DFT results

Task: estimate the PBE result for BaSrZr2O6 (space group Amm2) (+1.6% biaxial strain in the (100) plane).
Answer: computed smallest direct gap 3.625 eV

Task: estimate the LDA result for VBN2 (space group P-6m2) (remark: not the ground state; doubtful: it relaxed to a cell whose proportions differ from the given one's by over 8%).
Answer: density of states at the Fermi level 0.749 states/eV per atom, mean Fermi velocity 3.310 10⁵ m/s and largest spin moment on one atom 0.000 μB

Q: What does PET-OMat-S (machine-learned potential) give for In3PAs2 (space group P3m1, #156)?
A: The volume is 29 Å³/atom.

Task: estimate the LDA result for AgIn (space group P3m1) (+1.6% uniaxial strain along [0001], other dimensions held) (remark: doubtful).
Answer: density of states within about 0.2 eV of the Fermi level 0.341 states/eV per atom

Task: estimate the SevenNet-0 (machine-learned potential) result for NbTi2SnO8 (space group Imm2, #44).
Answer: volume 12 Å³/atom

Task: estimate the PBEsol result for K2AuAs (space group Cmcm, #63).
Answer: volume 29 Å³/atom

Task: estimate the PBEsol result for spinel CoRh2O4 (+1% (001) biaxial strain).
Answer: volume 11 Å³/atom

Task: estimate the PET-OMat-S (machine-learned potential) result for CoNi2Si6 (space group Cmcm).
Answer: energy relative to the I4/mmm order -1.777 meV/atom

Q: What does LAK give for In3PAsSb (space group Cm, #8) (ε_[100] = +3%, uniaxial)?
A: The computed band gap is 0.3 eV.

Q: What does MACE-MPA-0 (machine-learned potential) give for Sc2InAl2N5 (space group R-3m, #166) (remark: without LO-TO splitting)?
A: The highest zone-center phonon frequency is 659 cm-1.

Task: estimate the PBEsol result for HfZrO4 (space group Cmmm, #65).
Answer: computed smallest direct gap 3.677 eV

Task: estimate the PBE result for CuAu-I-type Ga2SbAs (+1% (001) biaxial strain).
Answer: lattice constant a 4.277 Å, lattice constant c 5.930 Å, density 5.144 g/cm³, mean distance to the nearest neighbour 2.575 Å, shortest distance from As to its first shell of neighbours 2.547 Å and longest distance from As to its first shell of neighbours 2.547 Å

Task: estimate the LDA result for Ru6Ge2Si (space group P-6, #174) (-1% (0001) biaxial strain).
Answer: density of states within about 0.2 eV of the Fermi level 0.814 states/eV per atom, energy relative to the unstrained cell 3.839 meV/atom and mean in-plane stress, positive in tension -4.486 GPa

Task: estimate the PBEsol0 result for SnSiC2 (space group P3m1, #156).
Answer: computed band gap 3.4 eV

Q: What does r²SCAN give for a sheet of TaSe2?
A: The mean distance to the nearest neighbour is 2.599 Å, the height between the outermost atoms is 3.249 Å, the lattice constant a is 3.514 Å and the mean distance from the Ta site to its 6 nearest neighbours is 2.599 Å.

In experiments on ScFe2 (Fd-3m), the volume is 14.53 Å³/atom (diffraction).
Q: What does PBEsol give for ScFe2 (space group Fd-3m, #227)?
A: The volume is 13 Å³/atom.

Task: estimate the MEAM (force field) result for Fe2Ni (space group P-3m1) (+0.75% biaxial strain in the (10-10) plane).
Answer: energy relative to the unstrained cell 1.069 meV/atom and mean in-plane stress, positive in tension 1.964 GPa

Q: What does PBE give for Al4SbAs3 (space group P-43m, #215)?
A: The computed band gap is 0.8 eV.

Q: What does PBE give for InH3O3 (space group P63/m, #176)?
A: The volume is 10 Å³/atom.

Q: What does vdW-DF-cx give for MgZnO2 (space group P4/mmm, #123)?
A: The lowest optical phonon at the zone centre (negative if imaginary) is 177.0 cm⁻¹.

Task: estimate the MS2 result for PtNi3Al4 (space group P4/mmm, #123) (remark: doubtful: it includes the strain energy of another functional's geometry).
Answer: formation energy -0.7 eV/atom

Experimentally, Zr3Au (Pm-3n) has a = 5.482 Å (A15).
Q: What does PBE give for A15 Zr3Au?
A: The density is 9.283 g/cm³, the mean distance to the nearest neighbour is 2.842 Å, the lattice constant a is 5.522 Å and the mean distance from the Zr site to its 14 nearest neighbours is 3.209 Å.

Q: What does PBEsol give for La2TiBiO6 (space group R3, #146) (external pressure of 2 GPa)?
A: The largest spin moment on one atom is 0.100 μB.

Task: estimate the Tersoff (force field) result for Ge3Si (space group P-6m2, #187) (+2% uniaxial deformation along [0001], cell otherwise fixed).
Answer: energy relative to the unstrained cell 4.572 meV/atom and uniaxial stress, positive in tension 3.277 GPa